DFT results

Task: estimate the HSE06 result for LuScV2O8 (I-4m2) (remark: without LO-TO splitting).
Answer: highest Γ-point phonon frequency 964 cm-1

Measurements on unstrained KTaO3 (Pm-3m) find an electronic permittivity of 4.592 and a refractive index of 2.152 (single crystal, refractive index at 1539 nm).
Task: estimate the r2SCAN result for cubic perovskite KTaO3 (-1.2% [001] uniaxial strain).
Answer: average ε∞ 4.896, n∞ (orientational average) 2.213 and birefringence (ne − no) -0.007

Task: estimate the r2SCAN result for TiRhAs (P-62m).
Answer: calculated electronic band gap 0.00 eV

Q: What does r2SCAN give for Cu2CdSnTe4 (I-42m) (+1.6% uniaxial strain along [001], other dimensions held)?
A: The strain energy Es is 1.561 meV per atom and the uniaxial stress (+ tensile, − compressive) is 1.034 GPa.